How well do first-principles methods describe ScOsGe (P-62m)?

Lattice constant c: calculated: r2SCAN 3.437 Å | lab: 3.467 Å
Lattice constant a: calculated: r2SCAN 6.968 Å | lab: 6.928 Å